## 1T-VTe2 (space group P-3m1)
PBE+D3(BJ) results
net magnetic moment μ: 0.25 μB/atom

## TiPtS2Se2 (space group P-3m1), P substituting for S, 1 in 8
rev-vdW-DF2 results
density of states within about 0.4 eV of the Fermi energy: 0.305 states/eV per atom

## orthorhombic PdAuIn8 (space group C222, No. 21)
DFT (LDA) results
density of states within about 0.4 eV of the Fermi energy: 0.468 states/eV per atom

## α-gallium sesquioxide, (0001)-oriented surface, slab thickness = 9.0 Å
HSE06@PBE results
calculated VBM–CBM gap: 4.62 eV
lab value: bulk Ga2O3 (α, corundum, R-3c): band gap = 5.1 eV

## HfAu2 (space group I4/mmm), Al substituting for Hf, 1 in 9
DFT (PBEsol) results
lattice parameter a: 3.515 angstrom
lattice parameter c: 8.609 angstrom
average bond length at the dopant site (10 nearest neighbors): 2.853 angstrom
relative variation of the volume per atom: -0.700 %

## tetragonal SnPb2Ge3 (space group I-4m2, No. 119), (100)-oriented surface, slab thickness = 4.5 Å
PET-OMat-S (machine-learned potential) results
surface energy σ: 0.46 J/m^2

## α-PbO (space group P4/nmm), sheet, 2 layers
LAK results
electron affinity: 1.99 eV

## BeGeAsP (space group Pm), neutral P vacancy (next to 3 Be and 1 Ge), 32-atom cell, from the pure elements
rSCAN results
remark: doubtful: it includes the strain energy of another functional's geometry
formation energy: 2.05 eV

## Ta3CN2 (space group P-6m2), neutral N vacancy, 24-atom cell
revPBE results
density of states within about 0.4 eV of the Fermi energy: 0.358 states/eV per atom

## tetragonal iridium(IV) oxide (space group P4_2/mnm, No. 136), (110)-oriented surface, slab thickness = 12.6 Å
DFT (PBEsol) results
density of states within about 0.2 eV of the Fermi energy: 0.604 states/eV per atom

## trigonal InGaSb2 (space group P3m1, No. 156), (11-20)-oriented surface, slab thickness = 6.8 Å
PBEsol+D3 results
remark: doubtful: it includes the strain energy of another functional's geometry
surface energy σ: 0.56 J/m^2

## bcc elemental iron, (001)-oriented surface, slab thickness = 12.7 Å
DFT (PBE) results
workfunction: 3.88 eV
lab value: work function = 4.67 eV ((001) face)